elpasolite Rb2KVF6 by PET-OMat-S (machine-learned potential) => atomic volume 19 Å3/atom [measured: volume = 17.36 Å³/atom (diffraction)]